Simulation summary

Task: estimate the PBE result for ZnSnO3 (zinc metastannate) in R3c (remark: doubtful).
Answer: total (electronic + ionic) dielectric constant 17.6

Q: What does MACE-MPA-0 (machine-learned potential) give for ordered PbS0.5Se0.25Te0.25 in R3m?
A: The lowest Γ-point phonon frequency excluding acoustic modes (imaginary reported as negative) is 10.33 cm⁻¹.

Q: What does revPBE give for AlAgPtCo in F-43m?
A: The mean atomic volume is 15.0 Å3/atom.

Q: What does WC give for CrNb2N3 in P-6m2?
A: The DOS near EF (about ±0.4 eV) is 0.457 states/eV per atom.

Q: What does RPBE give for Hf2ZrTiO8 in Pmm2?
A: The theoretical bandgap is 2.35 eV.

Task: estimate the PBE result for β-Si3N4 in P63/m (remark: doubtful: it includes the strain energy of another functional's geometry).
Answer: ΔHf -0.99 eV atom⁻¹
As measured, Si3N4 (P63/m) has a formation enthalpy of -1.226 eV/atom (powder, 298.15 K, fluorine combustion calorimetry).

Task: estimate the PBEsol result for AlTaO4 (aluminum tantalate) in C2/m (remark: doubtful).
Answer: me* 1.20 m_0

Q: What does WC give for Hg2O (mercury(I) oxide) in Pn-3m?
A: The DOS near EF (about ±0.2 eV) is 0.223 states/eV per atom.

Q: What does MS2 give for a nanosheet of MgI2 (magnesium iodide) (+1.6% in-plane uniaxial strain perpendicular to the shortest lattice vector)?
A: The conduction band minimum below the vacuum level is 2.55 eV.

Task: estimate the PBE+D3 result for ordered AlP0.25As0.5Sb0.25 in Pmm2 (remark: doubtful: it includes the strain energy of another functional's geometry).
Answer: ΔHf -0.40 eV atom⁻¹

Task: estimate the MACE-MPA-0 (machine-learned potential) result for ordered Hf0.5Zr0.5S2 in P-4m2.
Answer: mean atomic volume 20.8 Å3/atom

Task: estimate the PBEsol result for NaBr in Pm-3m.
Answer: directionally averaged hole effective mass (harmonic mean) 1.020 m_0